Simulation summary

formula, space group, system, functional, calculated band gap [eV], observed
TiP, "P63/mmc, No. 194", -, r²SCAN, 0.00, -
AlPO4, P6222, -, GW (G₀W₀@r²SCAN), 9.46, AlPO4 (phase not stated): optical gap = 8.1 eV
zinc-blende CdSe, -, -, r²SCAN+rVV10, 1.02, "band gap = 1.7 eV (sphalerite, 300 K, direct)"
brannerite-type V2ZnO6, "C2/m, No. 12", -, HSE06, 3.82, "band gap = 2.09 eV (powder, diffuse reflectance)"
LaRbS2, "R-3m, No. 166", start: r²SCAN, GW (G₀W₀@r²SCAN), 4.09, "LaRbS2 (R-3m): band gap = 3.84 eV (doped, band edge in photoluminescence excitation)"
MgSc2O4, Pnma, -, DD-RSH-CAM, 7.31, -
pyrochlore Y2Ti2O7, Fd-3m, -, r²SCAN, 3.28, -
Al2Au2Sr, "I4/mmm, No. 139", -, r²SCAN, 0.00, -
SiSe, Pnma, -, HSE06, 0.41, -
C16 FeZr2, -, -, r²SCAN, 0.00, "band gap = 0 eV (a metal, no gap)"
Ag7Sn, Fm-3m, -, r²SCAN, 0.00, -
AcVO3, Pm-3m, -, r²SCAN, 0.00, -
ScSe3, "Cmcm, No. 63", -, r²SCAN, 0.00, -
Zn2SiO4 phase IV, -, -, r²SCAN, 3.35, "Zn2SiO4 (willemite, R-3): band gap = 5.4 eV"
Ti3Si, "Pm-3m, No. 221", -, r²SCAN, 0.00, -
Sn2Ni4Sr, "I4/mcm, No. 140", -, r²SCAN, 0.00, -
Zr2InN, P63/mmc, -, r²SCAN, 0.00, -
Al2GaInO6, "C2/c, No. 15", -, r²SCAN, 2.48, -
Ni8SiP2, P-3, -, r²SCAN, 0.00, -
Pb2Be2AsP3, "C2, No. 5", -, r²SCAN, 0.17, -
Bi2SeS2, R-3m, -, HSE06, 1.41, -
Ti6C5, "C2/m, No. 12", -, r²SCAN, 0.00, -
SrMgAg2, Pnma, -, r²SCAN, 0.00, -
thortveitite-type Sc2Si2O7, -, -, DD-r²SCANH, 8.08, -
InNbO3, Fd-3m, -, HSE06, 0.00, -
LiGeTe2, "P-1, No. 2", -, HSE06, 1.09, -
wurtsalt ZrZnN2, "P3m1, No. 156", -, HSE06, 3.21, -
Fe4ZrSi2, "Pnnm, No. 58", -, r²SCAN, 0.00, -
ecandrewsite (TiZnO3), -, -, HSE06, 4.77, band gap = 3.06 eV
Mg2AsN3, "Cmc21, No. 36", -, an optimally tuned hybrid with spin-orbit coupling, 4.76, -
anti-K2NiF4-type Ca4As2O, -, -, HSE06, 1.94, -
InGa2N3, Cmc21, -, HSE06, 2.20, -